Simulation summary

Q: What does MACE-MPA-0 (machine-learned potential) give for MgBeZn2Se4 (Ama2)?
A: The ΔHf is -0.8 eV/atom.

Task: estimate the r2SCAN meta-GGA result for Zn5SeTe4 (Cm) (+1% uniaxial strain along [001]).
Answer: mean atomic volume 27 A^3/atom

Task: estimate the DFT (PBEsol) result for MnBa2P2O8 (C2/m) (+1.6% biaxial strain in the (001) plane, other dimensions held).
Answer: largest on-site spin moment 4.204 Bohr magnetons, strain-induced change in total energy 4.238 meV per atom and average in-plane normal stress (+ tensile, − compressive) 2.520 GPa

Task: estimate the PET-OMat-S (machine-learned potential) result for AgNiRhW (P4mm) (remark: without LO-TO splitting).
Answer: ω_max(Γ) 224 1/cm

Task: estimate the r²SCAN+D3(BJ) result for SnMgO3 (P4mm) (remark: doubtful).
Answer: hole effective mass (harmonic mean over directions) 2.494 m0

Task: estimate the r2SCAN meta-GGA result for TiSc2O (P63/mmc) (-1% biaxial strain in the (0001) plane).
Answer: perpendicular strain ε⊥ along the (0001) normal 0.398 %

Q: What does r2SCAN meta-GGA give for Ni4Ta3 (I4/mmm) (+0.8% biaxial strain in the (110) plane)?
A: The perpendicular strain ε⊥ along the (110) normal is -0.601 %.

Q: What does HSE06 hybrid DFT give for Cs4F3Br (Pmmm)?
A: The calculated bandgap is 5.7 eV.

Task: estimate the r2SCAN meta-GGA result for NiIr8 (I4/mmm) (+1.5% uniaxial strain along [100]).
Answer: mean atomic volume 14 A^3/atom

Q: What does r2SCAN meta-GGA give for Co2Zr2HfSc2 (P1) (+2% uniaxial strain along [100], other dimensions held)?
A: The strain-induced change in total energy is 3.680 meV per atom and the uniaxial stress (tension positive) is 2.801 GPa.

Q: What does DFT (PBEsol) give for Mg4SSe2Te (C222) (+0.8% uniaxial strain along [001])?
A: The hole effective mass (harmonic mean over directions) is 1.327 m0, the strain-induced change in total energy is 0.113 meV per atom and the uniaxial stress (tension positive) is 0.185 GPa.

Task: estimate the r2SCAN meta-GGA result for Co5RuW2 (Amm2) (+1.5% uniaxial strain along [010]).
Answer: D(E) averaged from about 0.2 eV below to about 0.2 eV above EF 0.857 states/eV per atom, strain-induced change in total energy 3.428 meV per atom and uniaxial stress (tension positive) 6.002 GPa

Task: estimate the SCAN result for Mg3Hg2S4Se (R3m).
Answer: calculated minimum direct energy gap 0.797 eV

Q: What does PET-MAD-S 1.6 (machine-learned potential) give for TiZrN2 (C2) (-3% biaxial strain in the (010) plane)?
A: The mean atomic volume is 11 A^3/atom.

Q: What does DFT (PBEsol) give for CrMg3O6 (R3) (remark: without LO-TO splitting)?
A: The ω_max(Γ) is 749 1/cm.

Q: What does DFT (PBEsol) give for HgCoRhTa (I-4m2)?
A: The mean atomic volume is 15 A^3/atom.

Q: What does HSE06+D3(BJ) give for WO2 (R3m)?
A: The calculated bandgap is 1.6 eV.

Q: What does PBEsol+DMFT give for Co5NbTi4 (P4/mmm) (at 8 GPa)?
A: The largest local d moment surviving at long times in the paramagnet is 0.394 Bohr magnetons, the highest instantaneous on-site magnetic moment of the d electrons is 1.746 Bohr magnetons and the quasiparticle mass enhancement 1/Z is 1.453.

Task: estimate the HSEsol result for Co4PdCu (P-6).
Answer: calculated bandgap 0.0 eV

Q: What does DFT (PBEsol) give for PdCa2H4 (I4/mmm)?
A: The hole effective mass (harmonic mean over directions) is 0.891 m0, the Hill shear modulus is 32.50 GPa, the VRH-averaged elastic modulus E is 80.80 GPa, the single-crystal elastic constant C11 is 104.8 GPa and the single-crystal elastic constant C12 is 21.48 GPa.

Q: What does rev-vdW-DF2+SOC give for MnLaNP (P4/nmm) (spins alternating (110) planes) (remark: doubtful: it includes the strain energy of another functional's geometry)?
A: The energy relative to the FM-initialized state is 23.73 meV per Mn atom.

In experiments on Ar (Fm-3m), the refractive index is 1.29 (solid, 20 K).
Task: estimate the HSE12+SOC result for face-centered cubic Ar.
Answer: E_onset (α = 10 μm⁻¹) 11.11 eV, power reflection coefficient at 589 nm 2.298 %, refractive index at 589 nm 1.357, extinction coefficient κ (λ = 589 nm) 0.000, refractive index at 193 nm 1.407 and extinction coefficient κ (λ = 193 nm) 0.000

Task: estimate the DFT (PBEsol) result for Ni6Pd2CoFe3 (P4mm) (+0.5% biaxial strain in the (110) plane).
Answer: mean atomic volume 11 A^3/atom

Task: estimate the PET-OMat-S (machine-learned potential) result for CrRu5Si4 (P4/mmm) (remark: not the ground state).
Answer: lowest optical phonon frequency at Γ (imaginary shown as negative) 61.82 1/cm

Q: What does r²SCAN+rVV10 give for AlNiCe (P-62m) (on the lattice of CeNiCd) (remark: doubtful: the average over energy may be far from the value at the Fermi level itself, and can even change the other way)?
A: The D(E) averaged from about 0.2 eV below to about 0.2 eV above EF is 1.716 states/eV per atom.

Q: What does SOGGA give for a freestanding sheet of GeSeTe (+0.5% biaxial strain in its plane) (remark: without LO-TO splitting)?
A: The ω_max(Γ) is 250 1/cm.

Q: What does HSE06 hybrid DFT give for Pt4ScEu3 (P4/mmm)?
A: The mean atomic volume is 22 A^3/atom.

Q: What does HSE06 hybrid DFT give for Ga2InBP4 (R3m)?
A: The ΔHf is -0.2 eV/atom.

Task: estimate the r2SCAN meta-GGA result for SnMgLi2 (F-43m).
Answer: D(E) averaged from about 0.2 eV below to about 0.2 eV above EF 0.041 states/eV per atom, Hill shear modulus 30.22 GPa, VRH-averaged elastic modulus E 71.99 GPa, single-crystal elastic constant C11 57.06 GPa, single-crystal elastic constant C12 29.75 GPa and single-crystal elastic constant C44 51.01 GPa

Q: What does MS-PBEl give for HfO2 (Pbcn) (+1.5% uniaxial strain along [001], other dimensions held)?
A: The hole effective mass (harmonic mean over directions) is 2.712 m0, the strain-induced change in total energy is 2.428 meV per atom and the uniaxial stress (tension positive) is 4.683 GPa.

As measured, unstrained Ga5CoU (P4/mmm) has a volume of 17.21 Å³/atom (diffraction).
Task: estimate the r²SCAN+rVV10+SOC result for Ga5CoU (P4/mmm) (+1.5% biaxial strain in the (001) plane).
Answer: mean atomic volume 17 A^3/atom

Task: estimate the r2SCAN meta-GGA result for AlIn6Sb7 (R3m) (+2% uniaxial strain along [0001]).
Answer: cell length a 4.581 angstrom, unit-cell parameter c 80.37 angstrom, density 5.348 g/cm^3, mean nearest-neighbour (NN) spacing 2.809 angstrom, shortest center-to-vertex distance in the In coordination polyhedron 2.831 angstrom and longest In bond length in the first coordination shell 2.877 angstrom